crystal & space group & system & functional & remark & result & lab value \\
\hline
Nb$_{6}$As$_{5}$P & P$\bar{6}$2m, hexagonal & in the Mo$_{6}$As$_{5}$P lattice & r²SCAN & without LO-TO splitting & highest optical phonon frequency at Γ 400 1/cm & - \\
HfSn3S8 & P2 & - & HSE & - & atomic volume 22.0 Å^3/atom & - \\
V6TaMo & P4/mmm & - & r²SCAN & - & atomic volume 14.2 Å^3/atom & - \\
MgLa$_{2}$ZrO$_{6}$ & R$\bar{3}$, rhombohedral & in the MgLa$_{2}$TiO$_{6}$ lattice & HSE & without LO-TO splitting & highest optical phonon frequency at Γ 794 1/cm & - \\
Ba$_{3}$Ca$_{3}$BiSb$_{2}$H$_{3}$ & R32, rhombohedral & - & GGA-PBEsol & - & isotropic aggregate V$_{P}$ 3.412 km s⁻¹; isotropic aggregate V$_{S}$ 1.850 km s⁻¹; Θ$_{D}$ (elastic) 203.4 K & - \\
Li2ZrCl6 & R-3 & - & MGGAC & - & hole effective mass m$_{h}$* harmonically averaged over directions 1.916 m_0 & - \\
eta-AuSn$_{4}$ & Ccce, orthorhombic & +0.8% uniaxial deformation along [100] & r2SCAN+SOC & - & atomic volume 25.5 Å^3/atom & unstrained AuSn4 (Aea2): volume = 24.84 Å³/atom (diffraction) \\
BaSrPdAg & Amm2 & -2% biaxial strain in the (001) plane & vdW-DF-cx & - & atomic volume 29.3 Å^3/atom & - \\
scheelite-type BaMoO$_{4}$ & I4$_{1}$/a, tetragonal & +1.6% uniaxial deformation along [100] & GGA-PBEsol & - & lowest q = 0 optical phonon frequency ν$_{opt}$ (minus sign if imaginary) 75.59 1/cm; mean high-frequency relative permittivity 3.661; zero-frequency electronic refractive index (directional average) 1.913 & - \\
Na$_{6}$OTe$_{2}$ & P$\bar{3}$m1, trigonal & - & GGA-PBEsol & - & elastic modulus C$_{33}$ 41.71 GPa; elastic modulus C$_{44}$ 17.82 GPa; Poisson's ratio (Hill) 0.244; isotropic aggregate V$_{P}$ 3.830 km s⁻¹; isotropic aggregate V$_{S}$ 2.228 km s⁻¹; Θ$_{D}$ (elastic) 258.4 K & - \\
Ge$_{3}$PbC$_{4}$ & Pm, monoclinic & - & PET-OMAD-S (machine-learned potential) & without LO-TO splitting & highest optical phonon frequency at Γ 1122 1/cm & - \\
PtS2Cl6 & P-1 & at 2 GPa & r2SCAN+D3(BJ) & without LO-TO splitting & highest optical phonon frequency at Γ 494 1/cm & - \\